Simulation summary

## CdI2-type GeI2 (P-3m1)
GGA-PBE results
lattice constant a: 4.304 Å
lattice constant c: 7.771 Å
expt.: a = 4.249 Å (CdI2 type)

## Ca3ZrSi2O9 (P21/c)
HSE results
calculated least direct gap: 6.54 eV

## RuB2-type B2Os
vdW-DF3-opt2 results
lattice constant a: 2.875 Å
lattice constant b: 4.687 Å
lattice constant c: 4.085 Å
expt.: a = 2.873 Å (powder XRD, on the paper's own axes)

## Nowotny chimney-ladder Mn15Si26
GGA-PBEsol results
calculated band gap: 0.00 eV
expt.: band gap 0.7 eV (single crystal, thermal gap, extrapolated to 0 K, corrected for MnSi precipitates, resistivity vs temperature)

## bismuthinite (Bi2S3)
r2SCAN+rVV10 results
energy of formation: -0.45 eV per atom
expt.: formation enthalpy -143 kJ/mol (298 K)

## Ta (Im-3m)
GGA-PBE results
lattice constant a: 3.319 Å
expt.: a = 3.31 Å (bcc)

## δ′-LiAl3 (Pm-3m)
r2SCANh results
energy of formation: -0.09 eV per atom

## α-MoSi2 (I4/mmm)
PBE0 results
volume: 13.2 Å³ per atom
expt.: volume 13.42 Å³/atom (diffraction)

## B2H4O4 (P2_1/c)
vdW-DF-cx results
energy of formation: -1.37 eV per atom
expt.: B2H4O4 (phase not stated): formation enthalpy -335.6 kcal/mol (single crystal, 298 K, reaction calorimetry)

## Mg2GeSe4 (Pnma)
RPBE results
energy of formation: -0.79 eV per atom

## I4STl6 (P4/mnc), on the r2SCAN+rVV10 structure
DD-r2SCANH with spin-orbit coupling results
calculated least direct gap: 2.18 eV
expt.: band gap 2.1 eV

## orthorhombic Ag2CrO4
SCAN results
lattice constant a: 9.987 Å
lattice constant b: 6.916 Å
lattice constant c: 5.501 Å
expt.: a = 10.065, b = 7.013, c = 5.538 Å (powder X-ray diffraction, on the paper's own axes)

## β-Ga2Se3 (Cc)
r2SCAN0 results
calculated band gap: 3.12 eV
expt.: band gap 1.98 eV (β, 300 K, indirect, optical absorption)

## Cr3Si-type GeV3
revPBE+D3 results
energy of formation: -0.41 eV per atom
expt.: formation enthalpy -141.2 kJ/mol (cubic, 298 K)

## CdCsTe3Tm (Cmcm)
r2SCAN0 results
remark: 4f levels left out
calculated least direct gap: 3.21 eV
expt.: band gap 2.01 eV (orthorhombic)

## cubic Cl3MnTl
optB86b-vdW results
bulk modulus: 39 GPa